Simulation summary

PET-OMAD-S (machine-learned potential) gives Au_{Cl}[0] in LiAuAsCl (Pmmn) (supercell size: 32 atoms, reference: pure elements) an energy of formation of 3.03 eV.
r2SCAN+rVV10 predicts that a nanosheet of BiSb₃Te₆ (Cm) (number of layers: 2) has a computed smallest direct gap of 0.410 eV. In experiments on bulk BiSb3Te6 (alloy, R-3m), the band gap is 0.17 eV (FTIR absorption edge).
rev-vdW-DF2 predicts that a nanosheet of alpha-stannous oxide (number of layers: 2) has an ionization potential of 4.73 eV. Experimentally, SnO (P4/nmm) has an ionisation energy of 4.65 eV (film, p-type, measured in air, photoelectron spectroscopy in air).
GGA-PBE gives a sheet of WMoSe4 (Pmmn) (2 layers) a conduction band minimum below the vacuum level of 3.85 eV.
GGA-PBEsol gives As substituting for Te (site 2 of 2) in Ga2OSTe (Imm2) (1 in 6) a substitution energy E_sub of 1.31 eV.
GGA-PBE gives Mn substituting for W in delta-WN (P-6m2) (1 in 18) a density of states within about 0.4 eV of the Fermi energy of 0.484 states/eV per atom, a spin polarisation of the electronic states near the Fermi level of -4.36 %, a total spin magnetic moment of the cell of 3.375 μB and a largest atomic spin magnetic moment of 3.217 μB.
GGA-PBEsol predicts that InAlPAs (Cc) has a computed band gap of 1.21 eV.
r2SCAN meta-GGA gives Cl_{O} (next to 1 Fe and 2 Sb) in iron(III) antimonate (Cmmm) (substitution level 1/16) a lattice constant a of 6.412 Å, a cell parameter along the b axis of 7.090 Å, a lattice parameter c of 3.133 Å, an average bond length at the dopant site (3 nearest neighbors) of 2.392 Å and a volume change per atom of 6.901 %.
GGA-PBEsol predicts that C_{N} (next to 4 Ga) in Ga₂AlN₂As (P3m1) (substitution level 1/8) has a substitution energy E_sub of 1.03 eV.
DFT-LDA gives Ga₃AlAs₄ (112̄0) (P3m1) (d_slab = 6.0 Å) a conduction band minimum below the vacuum level of 4.60 eV.
WC gives L10 NiPt (P4/mmm) (remark: doubtful: it includes the strain energy of another functional's geometry) an E_form of -0.08 eV per atom. In the lab, Pt0.5Ni0.5 (alloy, Fm-3m) shows a formation enthalpy of -9.264 kJ/mol, or -0.09601 eV/atom (298 K, solid solution, from solid Pt and Ni).
vdW-DF-C09 predicts that a sheet of MgSn3O4 (I4mm) (2 layers) (remark: doubtful) has an ionization potential of 5.03 eV.